Simulation summary

revPBE gives scandium manganese iron oxide (Sc2MnFeO6) in #146 (remark: not the ground state) a net magnetization of 0.70 μB per atom. HSEsol gives delafossite AgInO2 in R-3m a calculated direct gap E_g,dir of 2.281 eV. In experiments on it, the smallest direct gap is 3.0 eV (3-layer polytype, powder, diffuse reflectance). RPBE predicts that zirconium tungsten carbide (Zr4WC5) in #166 (remark: doubtful: it includes the strain energy of another functional's geometry) has a formation enthalpy of -0.71 eV/atom. DFT (PBEsol) predicts that yttrium niobium oxide (YNbO4) in #13 (+1% biaxial strain in the (010) plane) has a wavenumber of the lowest-lying optical phonon at the Brillouin zone centre (negative if imaginary) of 142.8 cm-1, an orientationally averaged electronic relative permittivity ε_r,∞ of 4.984 and a n_∞ (orientational average) of 2.233. r2SCAN meta-GGA predicts that NiPdGeSi in #99 (+1.6% biaxial strain in the (100) plane, other dimensions held) has a calculated band gap E_g of 0.00 eV. PET-MAD-S 1.6 (machine-learned potential) gives VTi2C2Si in #186 a wavenumber of the lowest-lying optical phonon at the Brillouin zone centre (negative if imaginary) of 95.99 cm-1. SevenNet-0+D3(BJ) (machine-learned potential) gives YSc2AlN4 in I-4m2 (-0.75% uniaxial strain along [100]) an E_strained − E_unstrained of 0.580 meV per atom and a longitudinal stress in uniaxial tension (+) or compression (−) of -2.170 GPa. PET-MAD-S 1.6+D3(BJ) (machine-learned potential) predicts that cubic CdTe in #216 (+1% biaxial strain in the (111) plane) has an E_strained − E_unstrained of 1.323 meV per atom and an avg. in-plane stress (+ = tension) of 0.613 GPa.